{"formula": "AlCu", "sg": "P6/mmm", "case": "-1.2% uniaxial strain along [1-100]", "xc": "r²SCAN", "lattice constant a [Å]": 4.956, "density [g/cm³]": 5.069, "mean distance to the nearest neighbour [Å]": 2.493, "shortest distance from Al to its first shell of neighbours [Å]": 2.478, "longest distance from Al to its first shell of neighbours [Å]": 2.523, "mean transverse strain [%]": 0.403, "measured": "unstrained AlCu (body-centered orthorhombic): density = 5.13 g/cm³"}
{"formula": "La2MnZnN", "sg": "P4/mmm", "xc": "r²SCAN", "volume [Å³/atom]": 21.3}
{"formula": "Ca2InNi2", "sg": "#71", "xc": "BEEF-vdW", "volume [Å³/atom]": 21.8}
{"formula": "chalcopyrite AgGaS2", "case": "uniaxially strained by -1.2% along [110]", "xc": "MACE-MPA-0 (machine-learned potential)", "remark": "without LO-TO splitting", "top optical phonon [cm-1]": 326, "measured": "unstrained AgGaS2 (I-42d): highest zone-centre phonon = 368.3 cm⁻¹ (E(TO) mode)"}
{"formula": "Mg3Mn2HgSe6", "sg": "P3m1", "xc": "MACE-MPA-0 (machine-learned potential)", "remark": "not the ground state", "elastic constant C44 [GPa]": 13.00, "Poisson's ratio (Hill average)": 0.354, "longitudinal speed of sound in a polycrystal [km/s]": 3.839, "transverse speed of sound in a polycrystal [km/s]": 1.826, "elastic Debye temperature [K]": 202.5}
{"formula": "Ba2YO4", "sg": "I4/mmm", "case": "on the lattice of Ba2InO4", "xc": "r2SCAN+SOC", "density of states within about 0.2 eV of the Fermi level [states/eV per atom]": 1.011}
{"formula": "SnMo2CGe2", "sg": "#119", "xc": "MS-B86bl", "energy of formation [eV/atom]": 0.50}
{"formula": "In3Al3PSb5", "sg": "P3m1", "xc": "MACE-MPA-0 (machine-learned potential)", "remark": "without LO-TO splitting", "top optical phonon [cm-1]": 380}
{"formula": "Na2Fe2OSe2", "sg": "#139", "xc": "PBEsol+DMFT", "largest lasting moment of a d shell in the paramagnet [μB]": 3.547, "largest instantaneous moment of a d shell [μB]": 3.600}
{"formula": "Na2TeO4", "sg": "#121", "xc": "LDA", "remark": "doubtful", "hole mass (harmonic mean over directions) [m_e]": 6.555}
{"formula": "BeGeN2", "sg": "#122", "xc": "optPBE-vdW", "calculated smallest direct gap [eV]": 3.300, "measured": "BeGeN2 (Pmc21): band gap = 4.9 eV (powder, diffuse reflectance)"}
{"formula": "IrGe2", "sg": "#58", "xc": "HISS", "density of states within about 0.2 eV of the Fermi level [states/eV per atom]": 0.267}